orthorhombic HfWTi2O8 in Pmmm by GGA-PBEsol -> net magnetic moment μ 0.08 μB/atom
hexagonal Ga2SeS in P-6m2, uniaxial strain ε = -2.4% along [1-100] by PBE+D3(BJ) (remark: doubtful) -> effective mass of electrons 0.55 m₀
cubic HfSb in Pm-3m by GGA-PBEsol -> DOS near E_F (about ±0.2 eV) 1.038 states/eV per atom, average Fermi velocity 4.588 10⁵ m/s
Ta2TiNbO8 in Imm2 by GGA-PBE -> net magnetic moment μ 0.12 μB/atom
trigonal GaY2N3 in P3m1 by GGA-PBE -> density 4.947 g/cc, mean nearest-neighbor separation 2.118 Å, unit-cell edge length a 3.687 Å, c-axis lattice parameter 16.51 Å, mean bond length between the Y site and its 4 nearest neighbours 2.244 Å
tetragonal Hf2ZrNbO8 in P-4m2, +1% (110) biaxial strain by GGA-PBEsol -> unit-cell edge length a 3.565 Å, c-axis lattice parameter 10.29 Å, density 8.493 g/cc, mean nearest-neighbor separation 2.056 Å, d_min(O–first shell) 2.038 Å, longest center-to-vertex distance in the O coordination polyhedron 2.628 Å
ScGa2Al3N6 in C2/m by SevenNet-0 (machine-learned potential) -> Hill-averaged shear modulus G_H 144.8 GPa, Young's modulus (Voigt–Reuss–Hill average) 358.2 GPa, VRH Poisson's ratio 0.237, polycrystalline P-wave velocity 8.948 km s⁻¹, transverse sound velocity v_t of the polycrystalline aggregate 5.255 km s⁻¹, Debye characteristic temperature from elastic data 827.0 K
orthorhombic GeSi2O6 in C222, uniaxial strain ε = +1% along [100] by optB88-vdW -> V/N 14.7 Å3/atom
Bi2Sb2Te3Se3, two-dimensional structure, under an in-plane biaxial strain of -1.6% by HSE06@PBE -> ionisation energy 5.32 eV
orthorhombic Cd7S3Se2Te2 in Imm2 by Stillinger-Weber (force field) -> B_0 53 GPa
Ni4Sb3S5 in R3 by MACE-MPA-0 (machine-learned potential) (remark: without LO-TO splitting) -> highest-frequency Γ mode without LO–TO splitting 311 cm⁻¹
monoclinic HgZnS2 in P2 by GGA-PBEsol -> heat of formation -0.36 eV per atom
MgSrO4 in I422 by GGA-PBEsol -> density 4.242 g/cc, mean nearest-neighbor separation 1.803 Å, unit-cell edge length a 4.750 Å, c-axis lattice parameter 6.105 Å, mean bond length between the Mg site and its 8 nearest neighbours 2.457 Å
D022 MoAl3, uniaxial strain ε = +1.6% along [110] by GGA-PBEsol -> V/N 15.0 Å3/atom [lab value: unstrained MoAl3 (Cm): volume 15.11 Å³/atom (diffraction)]
Al2CS in R3m, -2.4% biaxial strain in the (0001) plane by MACE-MPA-0 (machine-learned potential) -> total energy per atom referenced to zero strain 17.85 meV atom⁻¹, average in-plane stress (σ_xx + σ_yy)/2 (tensile > 0) -8.005 GPa
tetragonal CsNaPb2I6 in P4/mmm by PET-OMAD-S (machine-learned potential) -> heat of formation -0.97 eV per atom
HfTiN2 in Pmmn, -3% biaxial strain in the (001) plane, other dimensions held by GGA-PBE -> DOS near E_F (about ±0.2 eV) 0.343 states/eV per atom, total energy per atom referenced to zero strain 41.16 meV atom⁻¹, average in-plane stress (σ_xx + σ_yy)/2 (tensile > 0) -21.81 GPa
trigonal MoSeS in P-3m1, -0.8% (0001) biaxial strain by HSE06@PBE -> theoretical minimum direct band gap 1.293 eV
tetragonal LaYLu2O6 in P4/mmm by r²SCAN -> V/N 14.7 Å3/atom
cubic CoGe in Pm-3m, constrained to the RuGe lattice by GGA-PBE -> average Fermi velocity 5.213 10⁵ m/s, maximum local spin moment 0.933 Bohr magnetons
MgCdCl4, sheet, -2% uniaxial strain in its plane, at right angles to a shortest lattice vector by PET-MAD-S 1.6+D3(BJ) (machine-learned potential) -> total energy per atom referenced to zero strain 1.737 meV atom⁻¹, uniaxial membrane stress (negative in compression) -0.710 N/m
K2AgLuCl6 in Fm-3m, at 1 GPa by GGA-PBE -> V/N 28.8 Å3/atom
rhombohedral graphite (C), biaxially strained by +2% in the (0001) plane, cell otherwise fixed by r2SCAN+rVV10 (remark: without LO-TO splitting) -> highest-frequency Γ mode without LO–TO splitting 1473 cm⁻¹ [lab value: unstrained C (diamond, Fd-3m): highest zone-centre phonon 1332 cm⁻¹ (single crystal, T2g, Raman)]
cubic perovskite CsCaF3 in Pm-3m, +2.25% shear strain between [110] and [001] by GGA-PBEsol -> low-frequency dielectric constant 9.6
MgSc2O4 in I4/mmm by LDA -> theoretical minimum direct band gap 2.979 eV
MgCdTi2O6 in R3, -1.2% uniaxial strain along [1-100] by SevenNet-l3i5 (machine-learned potential) -> total energy per atom referenced to zero strain 0.992 meV atom⁻¹, uniaxial tensile stress (negative in compression) -2.333 GPa
trigonal CdZnTe2 in P3m1 by optB88-vdW -> V/N 33.0 Å3/atom
CoCu in R-3m by GGA-PBEsol -> net magnetic moment μ 0.76 μB/atom
Hf2TiVO8 in P2/m by SevenNet-0 (machine-learned potential) -> B_0 218 GPa
monoclinic In6GaAlP8 in Pm by PBE0@PBE -> theoretical minimum direct band gap 2.206 eV
orthorhombic CdSnO2 in Pmm2 by PBE+D3(BJ)+U -> theoretical E_gap 0.34 eV
Zr2RuN3 in P-3m1 by LDA -> DOS near E_F (about ±0.2 eV) 0.347 states/eV per atom